Calculated properties

Within r2SCAN+U, spinel Co2MgO4 is found to have a cell volume per atom of 9 Å3/atom.

orthorhombic Rh3Os2La2B4 [Fmmm] was studied in r2SCAN, where its cell volume per atom equals 14 Å3/atom.

orthorhombic V2O5 [Fdd2] was studied in r2SCAN+rVV10, where its cell volume per atom equals 16 Å3/atom. Measurements on V2O5 (Pmmn) find a volume of 12.65 Å³/atom (diffraction).

rhombohedral LaRbS2 [R-3m] was studied in PBE, where its cell volume per atom equals 31 Å3/atom. In the lab, it shows a volume of 30.54 Å³/atom (293 K, diffraction).